Computed values

crystal & symmetry & method & atomic volume [Å³ per atom] & observed \\
\hline
RaSrTi2O6 & Cmc2_1, #36 & r2SCAN & 14.4 & - \\
AuAl & P2_13, #198 & r2SCAN & 16.5 & - \\
LiAuO2 & C2/m & r²SCAN+rVV10 & 11.0 & - \\
TaRu3 & Pm-3m, #221 & r2SCAN & 14.5 & - \\
Rh2SF & P-6m2, #187 & PBE & 16.0 & - \\
CrCoPt2 & P4/mmm, #123 & r2SCAN & 13.9 & volume 13.66 Å³/atom (diffraction) \\
RbTiCl3 & P-6m2, #187 & PBE & 27.0 & - \\
MoSeS (molybdenum sulfide selenide) & P-3m1, #164 & r²SCAN+D4 & 19.4 & - \\